First-principles data

Task: estimate the PET-OMat-S (machine-learned potential) result for Ge5Si3 (space group P3m1, no. 156) (-2.4% [0001] uniaxial strain).
Answer: E(ε) − E(0) 6.192 meV atom⁻¹ and uniaxial stress (+ tensile, − compressive) -3.670 GPa

Q: What does DFT (r2SCAN) give for κ-AlCFe3?
A: The electronic density of states near the Fermi level (within about 0.2 eV) is 0.648 states/eV per atom, the spin polarization near E_F is -53.57 % and the maximum local spin moment is 2.068 μ_B.

Task: estimate the DFT (PBE) result for Br2CsIPb (space group Amm2, no. 38).
Answer: calculated bandgap energy 1.62 eV

Q: What does r2SCAN+rVV10 give for GaHgSeTe (space group P-6m2, no. 187)?
A: The electronic density of states near the Fermi level (within about 0.2 eV) is 0.277 states/eV per atom.

Task: estimate the PET-OMat-S (machine-learned potential) result for PtRuS4 (space group Cmmm, no. 65).
Answer: volume 18.2 Å³/atom

Task: estimate the DFT (r2SCAN) result for PtS3SeSn (space group Ima2, no. 46).
Answer: hole effective mass (harmonic mean over directions) 0.562 m_e

Q: What does MACE-MPA-0 (machine-learned potential) give for As2GaSb (space group Cm, no. 8)?
A: The E_f is -0.10 eV per atom.

Task: estimate the RPBE result for fcc ruthenium.
Answer: electronic density of states near the Fermi level (within about 0.2 eV) 1.135 states/eV per atom, average v_F 6.542 10⁵ m/s, VRH shear modulus G 182.7 GPa, VRH-averaged elastic modulus E 453.2 GPa, C11 453.4 GPa and C12 209.8 GPa
In the lab, Ru (P63/mmc) shows a shear modulus of 172.6 GPa. In the lab, Ru (hcp, P63/mmc) shows a Young's modulus of 413.8 GPa.

Task: estimate the DFT (PBEsol) result for cotunnite (lead chloride) (space group Pnma, no. 62) (+1.6% [100] uniaxial strain).
Answer: volume 25.8 Å³/atom
As measured, unstrained PbCl2 (Pnma) has a volume of 25.91 Å³/atom (diffraction).

Q: What does DFT (PBE) give for AlC2GeTi4 (space group P-6m2, no. 187)?
A: The electronic density of states near the Fermi level (within about 0.2 eV) is 0.396 states/eV per atom.

Q: What does HSEsol give for cubic perovskite lead zirconate?
A: The calculated lowest direct band-gap energy E_dir is 3.368 eV.

Q: What does r2SCAN+SOC give for a nanosheet of tungsten sulfoselenide (remark: doubtful)?
A: The electron affinity χ is 3.52 eV.

Task: estimate the DFT (PBE) result for BaMg2P2 (space group P-3m1) (+2.4% biaxial strain in the (10-10) plane) (remark: without LO-TO splitting).
Answer: ω_max(Γ) 286 1/cm

Task: estimate the DFT (PBEsol) result for tungsten mononitride (space group P63mc, no. 186).
Answer: electronic density of states near the Fermi level (within about 0.2 eV) 0.668 states/eV per atom

Task: estimate the PET-MAD-S 1.6 (machine-learned potential) result for As3CsHg4 (space group P4/mmm, no. 123) (remark: doubtful: it relaxed to a cell whose proportions differ from the given one's by over 8%; without LO-TO splitting).
Answer: ω_max(Γ) 135 1/cm

Task: estimate the PET-OMat-S (machine-learned potential) result for cubic Ag2O (space group Pn-3m) (+1.6% uniaxial strain along [110]) (remark: without LO-TO splitting).
Answer: ω_max(Γ) 529 1/cm
Experimentally, unstrained Ag2O (Pn-3m) has a highest zone-centre phonon of 540 cm⁻¹ (powder, 300 K, far-infrared absorption).